Computed values

The (010) surface of MgZn3SeTe3 in Cm (10.7 Å film) was studied in HISS, where its electron affinity equals 3.17 eV.
Hf2CuGe in P21/m was studied in GGA-PBEsol, where its electronic DOS in a window of about ±0.2 eV centered on the Fermi energy equals 0.782 states/eV per atom.
GeSSe in P21/c was studied in SCAN+rVV10 (remark: doubtful: it includes the strain energy of another functional's geometry), where its formation energy per atom equals -0.34 eV/atom.
Within r²SCAN, Ag2TiTe3 in Cmc21 is found to have a formation energy per atom of -0.36 eV/atom.
Within GGA-PBEsol, Ti6CN3 in P21/m is found to have a Debye temperature derived from elastic moduli of 723.2 K.
BaMgGe in P213 was studied in HSE, where its atomic volume equals 32.1 A^3/atom. As measured, BaMgGe (P4/nmm) has a volume of 28.42 Å³/atom (diffraction).
Gallium on the silicon site (site 1 of 4) in TiSi2C3 in Cm (1-in-16 replacement) was studied in HSE (remark: doubtful: it includes the strain energy of another functional's geometry), where its ΔE_sub equals 2.59 eV.
A neutral oxygen vacancy (site 3 of 3) in CaMoSiO5 in C2/c (32-atom supercell) was studied in r²SCAN, where its maximum atom-resolved spin moment equals 0.991 μ_B.
Zr substituting for Ti in TiTaCr4 in F-43m (1 in 4) was studied in WC, where its electronic DOS in a window of about ±0.4 eV centered on the Fermi energy equals 0.798 states/eV per atom.
Within HSE, Ti2Mo3Si3 in Ibam is found to have a theoretical band gap of 0.00 eV.
Within MS-PBEl, CsScCdCl6 in P312 (remark: doubtful) is found to have a harmonic average of the effective mass of holes over crystal directions of 8.550 m0.
Pd7Sn7Pb in Pm was studied in GGA-PBEsol, where its formation energy per atom equals -0.48 eV/atom.
Within r²SCAN, ScGe3 in P63/mmc is found to have a formation energy per atom of -0.20 eV/atom.
Within GGA-PBEsol, a (110)-oriented surface of thortveitite-type manganese(II) pyroarsenate (15.7 Å thick layer) (remark: not the ground state) is found to have an ionization potential of 5.11 eV.
Within HSE, Sc4O in Pm-3m is found to have an electronic DOS in a window of about ±0.4 eV centered on the Fermi energy of 1.164 states/eV per atom.
Ag2Ge4As5P in P1 was studied in r²SCAN, where its atomic volume equals 23.3 A^3/atom.
CuIn2AsS2 in I-4m2 was studied in r2SCAN+D3(BJ), where its formation energy per atom equals -0.55 eV/atom.
Within GGA-PBEsol, a neutral interstitial copper atom in CsBeBr3 in R3m (35-atom supercell) is found to have a maximum displacement of a host atom from its unrelaxed position of 0.661 Å.
Within r2SCAN+SOC, tin on the indium site in La3Ir8In in R3m (1-in-4 replacement) is found to have an electronic DOS in a window of about ±0.4 eV centered on the Fermi energy of 0.851 states/eV per atom.
Within HSE12s, Ce2Pt2In in P4/mbm is found to have a theoretical band gap of 0.00 eV.
Within r2SCAN+rVV10, a neutral Sr vacancy in Rb2SrCaAs2 in P-4m2 (24-atom cell) is found to have a net magnetic moment of the simulation cell (spin only) of 2 μ_B and a maximum atom-resolved spin moment of 0.317 μ_B.
A (001)-oriented surface of RbBeF3 in P212121 (12.5 Å thick layer) was studied in SevenNet-0 (machine-learned potential), where its surface energy per unit area equals 0.16 J/m².
Within rVV10, an isolated sheet of Sn2SSe3 in Cm (2 ML) is found to have a cleavage energy of 0.38 J/m².
Within MACE-MPA-0+D3(BJ) (machine-learned potential), Mg2Zn4InGa3O12 in Pm is found to have a formation energy per atom of -1.93 eV/atom.